Calculated properties

## triclinic NaH$_{4}$O$_{2}$I in P$\bar{1}$
DD-RSH-CAM results
calculated widest gap near the Fermi level: 6.784 eV
calculated gap between filled and empty levels: 6.784 eV

## orthorhombic TiMnSb(001) in Pnma, 11.7 Å thick layer
DFT-PBEsol results
density of states within about 0.2 eV of the Fermi level: 0.716 states/eV per atom
spin polarisation near the Fermi level: -30.30 %
largest spin moment on one atom: 3.728 μB

## monoclinic La$_{6}$PSb$_{5}$(010) in C2/m, 6.8 Å thick layer
DFT-HSE06 results
remark: doubtful: it includes the strain energy of another functional's geometry
surface energy: 1.03 J/m²

## ZrTiI4, neutral Ti-on-Zr antisite in a sheet, 36-atom cell
DFT-r2SCAN results
height between the outermost atoms: 4.244 Å
mean outward shift of the defect site's first shell of neighbours: -0.058 Å
largest shift of a host atom: 0.101 Å

## V13Pd3 in Amm2, neutral V vacancy (site 2 of 7), 32-atom cell
DFT-r2SCAN results
remark: doubtful: a label or description may not fit the structure that was computed
mean outward shift of the defect site's first shell of neighbours: -0.014 Å

## tetragonal Ca$_{2}$Sn$_{2}$AsP(110) in P4mm, 5.9 Å thick layer
DFT-PBEsol results
calculated band gap: 0.00 eV

## powellite (CaMoO$_{4}$), zirconium substituting for calcium, substituted fraction x = 1/4
DFT-HSE06 results
calculated widest gap near the Fermi level: 2.810 eV
calculated gap between filled and empty levels: 1.310 eV
net spin moment of the cell: 2 μB
measured: undoped CaMoO4 (I41/a): band gap = 3.87 eV (powder, optical band gap)

## Ba3Y4O9 in R3
DSH results
calculated band gap: 5.99 eV
measured: band gap = 5.59 eV (powder, diffuse reflectance)

## tetragonal Ti$_{3}$VFe$_{4}$(110) in P4/mmm, 6.1 Å thick layer
DFT-PBEsol results
mean distance to the nearest neighbour: 2.419 Å
distance between the film's outermost nuclei: 4.274 Å
shortest distance between two atoms: 2.308 Å

## Ag$_{2}$HfCl$_{6}$, neutral vacant hafnium site in a sheet, 36-atom supercell, referenced to the pure elements
r²SCAN+D3(BJ) results
remark: doubtful: it includes the strain energy of another functional's geometry
defect formation energy: 10.73 eV

## tetragonal PtNi$_{2}$CuAl$_{4}$(110) in P4mm, 4.1 Å thick layer
DFT-r2SCAN results
mean distance to the nearest neighbour: 2.469 Å
distance between the film's outermost nuclei: 2.249 Å
shortest distance between two atoms: 2.405 Å

## monoclinic AgCuAl in P2$_{1}$/m
DFT-r2SCAN results
volume: 14.5 Å³ per atom

## chalcopyrite ZnGeAs$_{2}$
MACE-MPA-0 (machine-learned potential) results
bulk modulus: 63 GPa

## tetragonal CuSO$_{4}$ in P$\bar{4}$2c, neutral oxygen self-interstitial, 24-atom supercell, referenced to the pure elements
DFT-r2SCAN results
remark: doubtful: it includes the strain energy of another functional's geometry
defect formation energy: 0.63 eV

## chalcopyrite ZnSiP2 in I-42d
DFT (LDA) results
energy of formation: -0.34 eV per atom
measured: formation enthalpy = -123.9 kJ/mol

## SrPtAs in I41md
DFT-r2SCAN results
density of states within about 0.2 eV of the Fermi level: 0.370 states/eV per atom